Compound & Space group & System & measured & Theory & Remark & Result \\
\hline
tetragonal Ba$_4$GeS$_5$ & I4 & at 2 GPa & - & HSE12 & - & calculated direct band gap 3.267 eV \\
cubic HfTi$_3$CN$_3$ & Pm$\bar{3}$m & - & - & BEEF-vdW & - & electronic density of states near the Fermi level (within about 0.2 eV) 0.371 states/eV per atom \\
tetragonal GeSi$_2$ & I$\bar{4}$m2 & -1.2% uniaxial strain along [001] & - & HLE16 & - & calculated VBM–CBM gap 1.2 eV \\
cubic Mn$_3$Pt & Pm$\bar{3}$m & - & ordered moment 3 μB (for Mn, give or take 0.3, at 77 K, by neutron diffraction, on a powder) & WC & - & electronic density of states near the Fermi level (within about 0.2 eV) 1.180 states/eV per atom; average Fermi velocity 3.534 10⁵ m/s; DOS spin polarization near E$_F$ 15.49 %; largest local magnetic moment (spin contribution) 0.571 Bohr magnetons \\
tetragonal V$_3$Mn$_2$Co & P4/mmm & - & - & MS-B86bl & - & electronic density of states near the Fermi level (within about 0.4 eV) 0.580 states/eV per atom; DOS spin polarization near E$_F$ 43.62 %; largest local magnetic moment (spin contribution) 1.300 Bohr magnetons \\
rhombohedral Na$_2$TaBiO$_6$ & R3 & +1.6% biaxial strain in the (0001) plane, other dimensions held & - & DFT (PBEsol) & - & calculated VBM–CBM gap 1.1 eV \\
Mg3Zn2O5 & R-3m & -0.8% biaxial strain in the (0001) plane & - & HSE06 hybrid DFT & - & calculated VBM–CBM gap 4.8 eV \\
rhombohedral Sr$_2$LaTaO$_6$ & R$\bar{3}$ & - & - & DFT (PBEsol) & - & effective mass of electrons 0.68 m_0 \\
cubic Sr$_2$TlTaO$_6$ & Fm$\bar{3}$m & - & - & r2SCAN meta-GGA & - & formation energy from the elements -2.6 eV per atom \\
WAl & P4/mmm & on the lattice of TiAl & - & DFT (PBEsol) & - & electronic density of states near the Fermi level (within about 0.2 eV) 0.801 states/eV per atom; average Fermi velocity 5.765 10⁵ m/s \\
Na2CaGeCl6 & R3 & at 1 GPa & - & HSE06 hybrid DFT & - & calculated direct band gap 5.065 eV \\
cubic Zn$_2$Sc$_6$O & Fm$\bar{3}$m & - & - & HSE06 hybrid DFT & - & Voigt-Reuss-Hill Poisson ratio ν$_{VRH}$ 0.217; v$_L$ (polycrystal) 6.102 km s⁻¹; isotropic aggregate V$_S$ 3.668 km s⁻¹; elastic-constant Debye temperature T$_D$ 453.8 K \\
rock-salt SrO & Fm$\bar{3}$m & - & volume 17.18 Å³/atom (diffraction) & DFT (PBEsol) & - & atomic volume 17 Å3/atom \\
monoclinic V$_3$S$_3$SeTe$_2$ & Cm & - & - & r2SCAN+D3(BJ) & - & ρ$_{calc}$ 5.166 g/cm³; average nearest-neighbour interatomic distance 2.442 Å; unit cell dimension a 5.757 Å; b 9.952 Å; lattice parameter c 6.744 Å; β (conventional cell) 104.0 ° \\
tetragonal RuAl & P4/mmm & - & - & DFT-LDA & - & electronic density of states near the Fermi level (within about 0.4 eV) 0.738 states/eV per atom \\
tetragonal Ba$_2$HfSe$_4$ & I4/mmm & - & - & mBJ & - & hole conductivity effective mass (directional harmonic mean) 0.876 m_0 \\
sulvanite-type Cu$_3$NbTe$_4$ & - & - & - & PBEsol+DMFT & - & largest screened d-shell local moment in the paramagnetic phase 0.056 Bohr magnetons; largest equal-time local magnetic moment of any d shell 1.741 Bohr magnetons \\
chalcopyrite CuGaSe2 & I-42d & - & band gap 1.68 eV (chalcopyrite, 300 K) & r2SCAN0 & - & calculated VBM–CBM gap 2.2 eV \\
orthorhombic TaV$_3$Nb$_2$Ru$_2$ & Fmmm & - & - & r2SCAN meta-GGA & - & formation energy from the elements -0.2 eV per atom \\
hexagonal BaTiAs$_2$ & P6$_3$/mmc & on the lattice of BaHfAs2 & - & HSE06 hybrid DFT & - & frequency of the lowest Γ-point optical mode (negative values denote imaginary frequencies) 56.87 cm-1 \\
rhombohedral K$_2$AuH & R$\bar{3}$m & - & - & DFT (PBEsol) & - & calculated direct band gap 2.114 eV \\
tetragonal CsRb$_4$AgO$_2$Te & P4/mmm & - & - & r2SCAN meta-GGA & - & ε(0) 8 \\
tetragonal Mg$_9$InSi$_2$ & P4/mmm & - & - & r2SCAN meta-GGA & - & ρ$_{calc}$ 2.697 g/cm³; average nearest-neighbour interatomic distance 2.999 Å; unit cell dimension a 4.294 Å; lattice parameter c 13.02 Å; avg. NN distance at the Si site (12 neighbors) 3.013 Å \\
hexagonal Hf$_2$GaO & P6$_3$/mmc & - & - & DFT (PBEsol) & - & electronic density of states near the Fermi level (within about 0.2 eV) 0.624 states/eV per atom; shear modulus (VRH average) 77.96 GPa; E$_{VRH}$ 201.8 GPa; elastic stiffness coefficient c$_{11}$ 262.5 GPa; elastic stiffness coefficient c$_{12}$ 91.15 GPa; elastic stiffness coefficient c$_{13}$ 132.8 GPa \\
trigonal In$_3$Al$_2$GaSb$_6$ & P31m & -0.75% biaxial strain in the (0001) plane & - & r2SCAN meta-GGA & - & frequency of the lowest Γ-point optical mode (negative values denote imaginary frequencies) 38.12 cm-1 \\
orthorhombic TaV$_2$Si$_6$ & C222 & - & - & PET-OMat-S (machine-learned potential) & without LO-TO splitting & highest Γ-point phonon frequency 425 cm-1 \\
monoclinic Mg$_2$CdSc$_6$In$_3$ & C2/m & +1.2% biaxial strain in the (100) plane & - & HISS & - & electronic density of states near the Fermi level (within about 0.4 eV) 0.503 states/eV per atom; E(ε) − E(0) 2.631 meV per atom; mean in-plane stress σ$_∥$ (positive = tensile) 1.503 GPa \\
tetragonal LuZr$_2$N$_3$ & I4/mmm & - & - & MACE-MPA-0 (machine-learned potential) & without LO-TO splitting & highest Γ-point phonon frequency 474 cm-1 \\
Cd3Zn2Se4Te & Cm & at 6 GPa & - & HSE06 hybrid DFT & - & calculated VBM–CBM gap 1.8 eV \\
tetragonal Zr$_4$GaSi & I422 & - & - & BEEF-vdW & - & formation energy from the elements -0.6 eV per atom \\
Mg2AgGaSe4 & I-42m & +3.38% shear strain between [100] and [001] & - & DFT (PBEsol) & doubtful & mean high-frequency relative permittivity 6.548; n$_{avg}$ (long-wavelength limit, mean over directions) 2.559 \\
orthorhombic Pb$_2$CuS$_3$ & Immm & - & - & r2SCAN meta-GGA & - & calculated VBM–CBM gap 0.0 eV \\